| compound | space group | system | method | remark | result | lab value |
|---|---|---|---|---|---|---|
| Li₄YTaO₆ | C2, monoclinic | under uniaxial strain of +2.4% in the [100] direction | DFT-PBEsol | - | lattice constant a 5.411 Å; lattice constant b 9.089 Å; lattice constant c 5.418 Å; density 5.298 g/cm³; mean distance to the nearest neighbour 2.043 Å; shortest distance from O to its first shell of neighbours 1.983 Å | - |
| TeMoO₆ | P4/mbm, tetragonal | under an applied pressure of 10 GPa | DFT-PBEsol | doubtful | electron effective mass 0.16 electron masses | - |
| rocksalt SrS | - | under an applied pressure of 1.5 GPa | GW (G0W0@PBE) | - | calculated smallest direct gap 4.428 eV | SrS (NaCl type, Fm-3m) at ambient pressure: smallest direct gap 4.83 eV (single crystal, 2 K, direct gap at X point) |
| ZrGeO₄ | Cmmm, orthorhombic | - | r²SCAN+D3(BJ) | - | electron effective mass 0.41 electron masses | - |
| ordered CrP₀.₅As₀.₅ | Pmn2₁, orthorhombic | +3% [010] uniaxial strain, lateral dimensions fixed | DFT-PBE | doubtful | spin polarisation near the Fermi level 38.77 %; energy relative to the unstrained cell 7.956 meV/atom | - |
| ordered Ga₀.₇₅Al₀.₂₅P₀.₇₅Sb₀.₂₅ | Amm2, orthorhombic | - | DFT-r2SCAN | without LO-TO splitting | highest zone-center phonon 447 cm⁻¹ | - |
| paraelectric LiNbO₃ | - | - | PBE+rVV10L | - | formation energy -2.51 eV per atom | LiNbO3 (R3c): formation enthalpy -1338 kJ/mol |
| ordered AlP₀.₅As₀.₅ | P4̄m2, tetragonal | - | GFN1-xTB (tight binding) | - | volume 21.4 Å³ per atom | - |
| NbWSe₄ | C2/m, monoclinic | +1% (100) biaxial strain | GFN1-xTB (tight binding) | - | density of states within about 0.4 eV of the Fermi level 0.645 states/eV per atom | - |
| LaRh₃ | R3̄m, rhombohedral | under an applied pressure of 9 GPa | DFT-PBE | - | density of states within about 0.4 eV of the Fermi level 0.891 states/eV per atom | - |
| cubic perovskite YAlO₃ | - | - | DFT-PBEsol | - | calculated smallest direct gap 3.394 eV | - |
| InTe | P6̄m2, hexagonal | - | r²SCAN+D3(BJ) | - | calculated band gap 0.74 eV | InTe (I4/mcm): band gap 0.22 eV (polycrystal, optical absorption) |